DFT results

Calculations on tetragonal ZrMoS5 (I4mm) with PBEsol yield a cell parameter a of 6.424 Å, a lattice constant c of 11.72 Å, a mass density of 2.386 g/cm³, an average nearest-neighbor distance of 2.276 Å, a distance from sulfur to the closest atom in its first coordination shell of 2.202 Å and a longest S–neighbour distance in the first coordination sphere of 2.434 Å.
With PBE+U, we obtain for CdFeNbO5 (C2/c) a cell parameter a of 6.589 Å, a unit cell dimension b of 9.577 Å, a lattice constant c of 7.590 Å and a β angle of the conventional unit cell of 113.9 °.
With PBE, we obtain for tetragonal Pb2TiSnO6 (P4/mmm) a cell parameter a of 4.060 Å, a lattice constant c of 8.061 Å, a mass density of 8.459 g/cm³ and an average nearest-neighbor distance of 2.156 Å.
Calculations on rhombohedral In2AlGaO6 (R3) with PBEsol yield a cell parameter a of 5.232 Å, a lattice constant c of 13.75 Å, a mass density of 6.454 g/cm³, an average nearest-neighbor distance of 1.976 Å, a distance from gallium to the closest atom in its first coordination shell of 1.972 Å and a longest Ga–neighbour distance in the first coordination sphere of 2.093 Å.
With PBEsol, we obtain for monoclinic Ru2Ni2Cu (C2/m) (-2.4% equibiaxial strain in (100)) a cell parameter a of 8.569 Å, a unit cell dimension b of 2.519 Å, a lattice constant c of 6.097 Å, a mass density of 10.96 g/cm³, an average nearest-neighbor distance of 2.461 Å and a distance from nickel to the closest atom in its first coordination shell of 2.427 Å.
Calculations on rhombohedral lutetium orthoaluminate (R3m) (-2% equibiaxial strain in (0001)) with PBE yield a cell parameter a of 3.315 Å, a lattice constant c of 18.05 Å, a mass density of 7.246 g/cm³, an average nearest-neighbor distance of 1.951 Å, a distance from oxygen to the closest atom in its first coordination shell of 1.877 Å and a longest O–neighbour distance in the first coordination sphere of 1.916 Å. In experiments on unstrained LuAlO3 (Pnma), the density is 8.4 g/cm³ (298 K, Ce-activated).
With PBEsol, we obtain for L12 Pt3In a cell parameter a of 3.992 Å, a mass density of 18.27 g/cm³, an average nearest-neighbor distance of 2.823 Å, a distance from indium to the closest atom in its first coordination shell of 2.823 Å and a longest In–neighbour distance in the first coordination sphere of 2.823 Å. As measured, it has a = 3.99 Å (Cu3Au type) and a density of 18.33 g/cm³ (yixunite).
Calculations on trigonal Au2Cu (P-3m1) with PBE yield a cell parameter a of 2.894 Å, a lattice constant c of 6.694 Å, a mass density of 15.65 g/cm³, an average nearest-neighbor distance of 2.685 Å, a distance from gold to the closest atom in its first coordination shell of 2.685 Å and a longest Au–neighbour distance in the first coordination sphere of 2.998 Å.
With PBE, we obtain for In4GaAs2Sb3 (R3m) (+1% biaxial strain in the (001) plane) a cell parameter a of 4.559 Å, a lattice constant c of 55.08 Å, a mass density of 5.245 g/cm³, an average nearest-neighbor distance of 2.737 Å, a distance from antimony to the closest atom in its first coordination shell of 2.707 Å and a longest Sb–neighbour distance in the first coordination sphere of 2.868 Å.
Calculations on monoclinic In5AlN6 (Cm) (+2.25% [100] uniaxial strain) with PBEsol yield a cell parameter a of 13.03 Å, a unit cell dimension b of 3.437 Å, a lattice constant c of 8.150 Å, a mass density of 6.453 g/cm³, an average nearest-neighbor distance of 2.070 Å and a distance from nitrogen to the closest atom in its first coordination shell of 1.898 Å.
With PBE+U, we obtain for tetragonal V2OsO6 (P4_2/mnm) a cell parameter a of 4.559 Å and a lattice constant c of 9.257 Å.
With PBEsol, we obtain for orthorhombic Ge5Si7 (Pmm2) a cell parameter a of 3.918 Å, a unit cell dimension b of 3.921 Å, a lattice constant c of 16.57 Å, a mass density of 3.651 g/cm³ and an average nearest-neighbor distance of 2.388 Å.
With PBE, we obtain for CaCu5-type NdPt5 a cell parameter a of 5.415 Å, a lattice constant c of 4.432 Å, a mass density of 16.52 g/cm³, an average nearest-neighbor distance of 2.779 Å, a distance from neodymium to the closest atom in its first coordination shell of 3.126 Å and a longest Nd–neighbour distance in the first coordination sphere of 3.499 Å. Experiment gives NdPt5 (P6/mmm) a = 5.35, c = 4.39 Å (quoted from Pearson's handbooks).
With PBE+D3(BJ), we obtain for Ti2VS2Se4 (P3m1) (+0.75% uniaxial strain along [1-100]) a cell parameter a of 3.409 Å, a lattice constant c of 17.23 Å, a mass density of 5.063 g/cm³, an average nearest-neighbor distance of 2.462 Å, a distance from titanium to the closest atom in its first coordination shell of 2.397 Å and a longest Ti–neighbour distance in the first coordination sphere of 2.551 Å.
With PBEsol, we obtain for Cs2CdZnO3 (Pc) a cell parameter a of 6.257 Å, a unit cell dimension b of 6.510 Å, a lattice constant c of 6.957 Å, a mass density of 6.334 g/cm³, an average nearest-neighbor distance of 2.262 Å and a β angle of the conventional unit cell of 114.5 °.
With PBE+U, we obtain for monoclinic LiNi2P2O8 (P2_1/c) a cell parameter a of 4.765 Å, a unit cell dimension b of 10.11 Å, a lattice constant c of 7.433 Å and a β angle of the conventional unit cell of 128.4 °.
Calculations on trigonal WMoAl10 (P312) (+1% equibiaxial strain in (0001)) with PBEsol yield a cell parameter a of 4.931 Å, a lattice constant c of 8.799 Å, a mass density of 4.926 g/cm³, an average nearest-neighbor distance of 2.740 Å, a distance from tungsten to the closest atom in its first coordination shell of 2.740 Å and a longest W–neighbour distance in the first coordination sphere of 2.847 Å.
With PBE+D3(BJ), we obtain for VNbSe4 (P-6m2) a cell parameter a of 3.364 Å, a lattice constant c of 12.38 Å, a mass density of 6.294 g/cm³, an average nearest-neighbor distance of 2.540 Å, a distance from niobium to the closest atom in its first coordination shell of 2.581 Å and a longest Nb–neighbour distance in the first coordination sphere of 2.581 Å.
Calculations on diamond-cubic Ge (Fd-3m) with PBEsol yield a cell parameter a of 5.687 Å, a mass density of 5.246 g/cm³ and an average nearest-neighbor distance of 2.462 Å. As measured, Ge (Fd-3m) has a = 5.658 Å (298 K) and a density of 5.323 g/cm³ (diamond cubic, 293 K).
Calculations on half-Heusler NiMnSb with PBEsol yield a cell parameter a of 5.816 Å, a mass density of 7.948 g/cm³, an average nearest-neighbor distance of 2.518 Å, a distance from manganese to the closest atom in its first coordination shell of 2.518 Å and a longest Mn–neighbour distance in the first coordination sphere of 2.518 Å. As measured, NiMnSb (F-43m) has a = 5.93 Å (half-Heusler) and a density of 7530 kg/m³, or 7.53 g/cm³ (C1_b half-Heusler).
With PBEsol, we obtain for CsCl-type HfRu a cell parameter a of 3.206 Å, a mass density of 14.08 g/cm³ and an average nearest-neighbor distance of 2.777 Å. Measurements on it find a = 3.225 Å (diffraction).
With r2SCAN, we obtain for orthorhombic InGa2As3 (Imm2) a cell parameter a of 4.103 Å, a unit cell dimension b of 12.32 Å, a lattice constant c of 5.828 Å, a mass density of 5.399 g/cm³ and an average nearest-neighbor distance of 2.481 Å.
Calculations on hexagonal zinc monoselenide with PBE yield a cell parameter a of 4.047 Å, a lattice constant c of 6.645 Å, a mass density of 5.086 g/cm³ and an average nearest-neighbor distance of 2.481 Å. When it is measured, a = 3.996 Å (wurtzite, 298 K) and the density is 5.28 g/cm³ (wurtzite).
With PBEsol, we obtain for Na5LiSe6 (P-62m) (at 4.5 GPa) a cell parameter a of 7.479 Å, a lattice constant c of 5.291 Å, a mass density of 3.859 g/cm³, an average nearest-neighbor distance of 2.651 Å, a distance from selenium to the closest atom in its first coordination shell of 2.481 Å and a longest Se–neighbour distance in the first coordination sphere of 2.889 Å.